Simulation summary

[PET-OMat-S (machine-learned potential)] Al7P4As2Sb (R3m): lowest optical phonon at the zone centre (negative if imaginary) = 41.34 cm⁻¹, mean lattice thermal conductivity at 300 K = 25.12 W/(m K), lattice thermal conductivity across the c axis at 300 K = 31.84 W/(m K), lattice thermal conductivity along the c axis at 300 K = 11.67 W/(m K), mean lattice thermal conductivity at 300 K with a single isotope of each element = 25.22 W/(m K)
[r2SCAN+SOC] TiV2W (Fm-3m, no. 225), at 3 gigapascals: density of states within about 0.2 eV of the Fermi level = 1.647 states/eV per atom, mean Fermi velocity = 3.738 10⁵ m/s
[r²SCAN] BaLaPt2Zn2 (P-3m1, no. 164): shear modulus (Hill average) = 13.02 GPa, Young's modulus (Hill average) = 36.72 GPa, elastic constant C11 = 101.3 GPa, elastic constant C12 = 85.30 GPa, elastic constant C13 = 48.97 GPa, elastic constant C33 = 72.06 GPa
[PBEsol] Ge2Mo3SiTi3 (P-62m, no. 189): calculated band gap = 0.0 eV
[PBEsol] AlCuNiZr (P-3m1, no. 164): resistivity at 300 K = 30 μΩ cm
[PBEsol] Ir2Si (P-62m, no. 189) (remark: without LO-TO splitting): top optical phonon = 450 cm⁻¹
[LDA] ordered Cd0.25Hg0.75Se (I-42m, no. 121): volume = 28 Å³ per atom
[rMS-RPBEl] HfPd6In (P4/mmm): density of states within about 0.2 eV of the Fermi level = 0.427 states/eV per atom
[HSE06] MgS2Se2Te2Zn5 (C2, no. 5): mean distance from Mg to its 4 nearest neighbours = 2.522 Å, mean distance from Zn to its 4 nearest neighbours = 2.513 Å
[G0W0+BSE] TlInSeCl6 (I-4), -2.4% uniaxial strain along [001]: binding energy of the lowest direct exciton = 0.465 eV, refractive index at 589 nm with excitons = 2.288
[HSE06+D3(BJ)] cinnabar (mercury sulfide), +1.5% strain along the [0001] axis, no transverse cell relaxation: calculated band gap = 2.3 eV [observed: unstrained HgS (hexagonal, P3121): band gap = 2.0 eV (300 K)]
[r²SCAN] BiCaISr (R3m, no. 160): mean electron mass = 0.40 electron masses
[PBEsol] Ag3S2TaTe2 (C2, no. 5): hole mass (harmonic mean over directions) = 0.650 m_e, shear modulus (Hill average) = 7.98 GPa, Young's modulus (Hill average) = 22.44 GPa, Poisson's ratio (Hill average) = 0.406, longitudinal speed of sound in a polycrystal = 2.776 km/s
[r²SCAN] Cu2PtTi (P4/mmm, no. 123): density = 11.24 g/cm³, mean distance to the nearest neighbour = 2.617 Å, lattice constant a = 3.701 Å, lattice constant c = 3.990 Å, mean distance from the Ti site to its 12 nearest neighbours = 2.687 Å
[r²SCAN] Ba2CaMg6Sb6 (P-31m, no. 162): density = 4.209 g/cm³, mean distance to the nearest neighbour = 2.982 Å, lattice constant a = 8.231 Å, lattice constant c = 8.011 Å, mean distance from Ca to its 6 nearest neighbours = 3.416 Å, mean distance from Ba to its 6 nearest neighbours = 3.479 Å
[PBEsol+D3(BJ)] Cs2F4RbTl (P2/m, no. 10) (remark: doubtful): hole mass (harmonic mean over directions) = 1.391 m_e
[r²SCAN] ordered MgSe0.25Te0.75 (I-42m, no. 121), +1.6% (001) biaxial strain: lattice constant a = 6.440 Å, lattice constant c = 12.37 Å, density = 3.620 g/cm³, mean distance to the nearest neighbour = 2.683 Å, shortest distance from Mg to its first shell of neighbours = 2.612 Å, longest distance from Mg to its first shell of neighbours = 2.816 Å
[PBEsol] BaCrF6 (R-3m, no. 166), (0001) plane strained biaxially by +1%, remaining dimensions unchanged: density of states within about 0.2 eV of the Fermi level = 0.920 states/eV per atom, spin polarisation near the Fermi level = 100 %, largest spin moment on one atom = 1.696 μB, energy relative to the unstrained cell = 1.154 meV/atom, mean in-plane stress, positive in tension = 1.207 GPa
[GFN1-xTB (tight binding)] AsIn3P2 (P-4m2, no. 115): elastic constant C44 = 24.26 GPa, Poisson's ratio (Hill average) = 0.359, Vickers hardness (empirical estimate) = 2.941 GPa, longitudinal speed of sound in a polycrystal = 4.238 km/s, transverse speed of sound in a polycrystal = 1.988 km/s, elastic Debye temperature = 222.0 K
[r²SCAN] Al2CsRbS4 (C2, no. 5), uniaxial strain ∥ [010]: -3%: longest distance from Rb to its first shell of neighbours = 3.734 Å, mean transverse strain = 0.830 %
[PET-OMat-S (machine-learned potential)] Mg3S2SeTe2Zn2 (Cm, no. 8): energy of formation = -0.9 eV per atom
[MACE-MPA-0 (machine-learned potential)] BaLa2O2 (I4/mmm, no. 139): bulk modulus = 34 GPa
[PBEsol] PZT 50/50 (Pm, no. 6): bulk modulus = 38 GPa [observed: PbZr0.5Ti0.5O3 (alloy): bulk modulus = 76 GPa (ceramic, sample possibly porous)]
[AM05] CaSiF6 (Fm-3m) (remark: without LO-TO splitting): top optical phonon = 704 cm⁻¹
[r²SCAN] dicobalt carbide (Pnnm, no. 58): volume = 9 Å³ per atom [observed: volume = 9.38 Å³/atom (diffraction)]
[HSE06] In6ScY (P4/mmm, no. 123) (remark: without LO-TO splitting): top optical phonon = 187 cm⁻¹
[DSH+SOC] strontium hexafluorosilicate (Fm-3m, no. 225): calculated band gap = 14.4 eV
[LDA] AgAl5 (Pmmm, no. 47): density of states within about 0.2 eV of the Fermi level = 0.374 states/eV per atom
[PBEsol] CuPtTi (P-6m2, no. 187): energy of formation = -0.5 eV per atom
[PBEsol] AuInSn2 (P4/mmm): shear modulus (Hill average) = 10.48 GPa, Young's modulus (Hill average) = 29.63 GPa, elastic constant C11 = 71.83 GPa, elastic constant C12 = 52.85 GPa, elastic constant C13 = 50.18 GPa, elastic constant C33 = 65.21 GPa
[HISS] AlMnV (I4mm, no. 107) (remark: without LO-TO splitting): top optical phonon = 448 cm⁻¹
[MACE-MPA-0 (machine-learned potential)] B3N2P (Imm2), +2.4% biaxial strain in the (100) plane (remark: doubtful: it relaxed to a cell whose proportions differ from the given one's by over 8%): energy relative to the unstrained cell = 15.07 meV/atom, mean in-plane stress, positive in tension = 12.57 GPa